Compound, Space group, System, Theory, Remark, Result, lab value
Mg₃HgTe₄, "I-42m, no. 121", -, r²SCAN+rVV10, -, density ρ 4.83 g/cm^3; formation energy ΔEcp relative to the most competing phases 10 meV atom⁻¹; atomisation energy per atom 2.83 eV per atom, -
CuTa2O6, P21/c, -, hybrid DFT (HSE06), with a line 91% as strong at 668 cm⁻¹, position of the strongest Raman peak (HSE06) 646 1/cm, -
Ba₂CuTaO₆, "Fm-3m, no. 225", temperature: 300, Boltzmann equation in r²SCAN+U, -, mean fractional linewidth ⟨Γ/ω⟩ at room temperature from the r2SCAN+U phonon Boltzmann equation 1.80 %; wave-like tunneling fraction of the lattice thermal conductivity at room temperature from the Boltzmann transport equation with r2SCAN+U 4.00 %, -
SrCd₂Sb₂, "Pnma, no. 62", -, r²SCAN+rVV10, -, mean atomic volume 30.0 Å^3/atom, SrCd2Sb2 (P-3m1): volume 30.04 Å³/atom (diffraction)
zinc-blende BeSe, F-43m, "temperature: 300, mass of: Be, mass: 1.0", "Boltzmann equation in r²SCAN+rVV10, with Be's mass set to 1", -, "coherence fraction κC/(κP + κC) at room temperature from r2SCAN BTE calculations with one element's mass modified 0.38 %; four-phonon contribution to the total scattering rate of heat-carrying phonons at room temperature with one element's mass modified (BTE, r2SCAN) 1.6 %; mean free path above which phonons carry half of the heat at room temperature (Boltzmann transport equation, r²SCAN, altered mass for one element) 252.2 nm; lattice thermal conductivity along the a axis at room temperature from the Boltzmann transport equation in r2SCAN with the atomic mass of one element changed 135.69 W/(m·K); κL along b at room temperature (r2SCAN, phonon BTE, modified mass for one element) 135.69 W/(m·K); lattice thermal conductivity along the c axis at room temperature (BTE, r2SCAN, one element's mass modified) 135.69 W/(m·K)", -
Ba2AlTaO6, Fm-3m, "temperature: 300, grain: 20, mass of: Ba, mass: 87.6", "Boltzmann equation in r²SCAN, with Ba's mass set to 87.6", -, "coherence fraction κC/(κP + κC) at room temperature from r2SCAN BTE calculations with one element's mass modified 4.89 %; four-phonon contribution to the total scattering rate of heat-carrying phonons at room temperature with one element's mass modified (BTE, r2SCAN) 3.9 %; mean free path above which phonons carry half of the heat at room temperature (Boltzmann transport equation, r²SCAN, altered mass for one element) 35.6 nm; lattice thermal conductivity along the a axis at room temperature from the Boltzmann transport equation in r2SCAN with the atomic mass of one element changed 8.12 W/(m·K); κL along b at room temperature (r2SCAN, phonon BTE, modified mass for one element) 8.12 W/(m·K); lattice thermal conductivity along the c axis at room temperature (BTE, r2SCAN, one element's mass modified) 8.12 W/(m·K)", -
Ti₃SnO₈, "Immm, no. 71", -, B3LYP, without LO-TO splitting, ω_max(Γ) 789 1/cm, -
CdTe₂, "Pa-3, no. 205", -, DFT (r2SCAN), -, shear modulus 16 GPa; Young's modulus 43 GPa, -
Pd3SnO8, P21/c, -, DFT (r2SCAN), -, formation energy -0.79 eV per atom, -
VCr3N, P4/nmm, -, DFT (r2SCAN), -, highest magnetic moment on any atom 2.35 Bohr magnetons; magnetization 0.00 T; absolute spin polarisation at the Fermi level 0.00 %; E(lowest non-FM order) − E(FM) -153.2 meV per magnetic atom, -
PtSi₂, "P4/mmm, no. 123", -, DFT (r2SCAN), -, mean atomic volume 16.1 Å^3/atom, -
NaMn2Te3, P-3m1, -, DFT (r2SCAN), -, density ρ 5.40 g/cm^3; formation energy ΔEcp relative to the most competing phases 33 meV atom⁻¹; atomisation energy per atom 3.06 eV per atom; total DOS at the Fermi energy 0.38 per eV per atom, -
BaLaCu₂O₆, "Fm-3m, no. 225", -, DFT (r2SCAN), -, mean atomic volume 11.7 Å^3/atom, -
Re₆IrB₃, "P6₃mc, no. 186", -, "a learned potential, on a structure that the potential relaxed and DFT didn't", -, "V_MLIP (MLIP-relaxed geometry, not DFT-relaxed) 11.82 Å^3/atom; formation energy from a machine-learning potential on its own relaxed structure without DFT relaxation -0.168 eV per atom; ML-potential decomposition energy (negative if stable, structure relaxed by the potential and not by DFT) 114 meV atom⁻¹", -
Li12MgZn12In4Ge16, I-43m, (211) surface, DFT (PBEsol), perhaps lowered by a distortion, surface energy per unit area 0.65 J/m², -
half-Heusler TiPtSb, -, -, DFT (LDA), -, incompressibility 151 GPa, -
CsNaGa₂Sb₈, "Pmn2₁, no. 31", temperature: 300, Boltzmann equation in r²SCAN+rVV10, -, average relative linewidth ⟨Γ/ω⟩ at room temperature from the r2SCAN phonon Boltzmann equation 10.68 %, -
Ca₂Re₈BeB₇, "P1, no. 1", -, DFT (PBEsol), -, incompressibility 247 GPa, -
Li₃LuAt₆, "C2/m, no. 12", -, hybrid DFT (HSE06), -, calculated Eg^dir 3.59 eV, -
RbNaNb2Se4, P-3m1, -, r²SCAN+rVV10, -, formation energy ΔEcp relative to the most competing phases 33 meV atom⁻¹, -
BeAl₂SiN₄, "I-4, no. 82", -, DFT (r2SCAN), -, net spin moment 0.00 Bohr magnetons per atom, -
LiPdBe₂, "Fm-3m, no. 225", -, DFT (r2SCAN), -, formation energy -0.27 eV per atom, -
Cu2CmBS4, P3121, -, DFT (r2SCAN), -, shear modulus 45 GPa; Young's modulus 116 GPa, -
CrRh₃ (10-10), "P6₃/mmc, no. 194", -, DFT (r2SCAN), -, workfunction 4.88 eV, -